DFT results

* rhombohedral Al2AsSb in R3m, +1.5% biaxial strain in the (0001) plane: HSE06@PBE calculated smallest direct gap 0.853 eV
* monoclinic WAs2O7 in P2_1/c: DFT (LDA) calculated smallest direct gap 2.703 eV
* monoclinic CdMg2ZnS3Se in Cm, +1.2% biaxial strain in the (001) plane: PBEsol+D3(BJ) calculated smallest direct gap 2.012 eV
* trigonal GaAlAs2 in P3m1, on the lattice of GaAlP2: HSE06@PBE calculated smallest direct gap 2.075 eV
* monoclinic TiSi2O6 in C2: HSE03 calculated smallest direct gap 5.838 eV
* rhombohedral YAlO3 in R-3c, -1% biaxial strain in the (0001) plane: DFT (LDA) calculated smallest direct gap 5.194 eV
* BaSiO3 in Amm2: PBE0@PBE calculated smallest direct gap 6.011 eV
* tetragonal HfTiZr2O8 in P-42m, -2% uniaxial strain along [001]: DFT (LDA) calculated smallest direct gap 3.370 eV
* monoclinic Sn3S2Se in C2/m, +2% uniaxial strain along [001]: HSE06@PBE calculated smallest direct gap 0.614 eV
* B1 AgCl, +3% biaxial strain in the (110) plane, other dimensions held: GW (G0W0@PBE) calculated smallest direct gap 4.228 eV [experiment: unstrained AgCl (Fm-3m): smallest direct gap 5.1 eV (roughly, at an unstated temperature, from the absorption edge)]
* Al5P2As3 in I-4m2, +2% uniaxial strain along [100]: DFT-PBEsol calculated smallest direct gap 1.347 eV
* rock salt BaS in Fm-3m: DFT-PBEsol calculated smallest direct gap 2.094 eV [experiment: smallest direct gap 3.94 eV (NaCl structure, 2 K, at X)]
* MgZnO2 in P3m1: DFT (LDA) calculated smallest direct gap 1.382 eV [experiment: MgZnO2 (alloy, P63mc): band gap 4.5 eV (film)]
* InSc3O6 in Pm: GW (G0W0@PBEsol) calculated smallest direct gap 4.172 eV
* monoclinic Ga5As4Sb in Cm: HSE06@PBE calculated smallest direct gap 0.905 eV
* rhombohedral ScGa2AlO6 in R3: GW (G0W0@PBEsol) calculated smallest direct gap 5.738 eV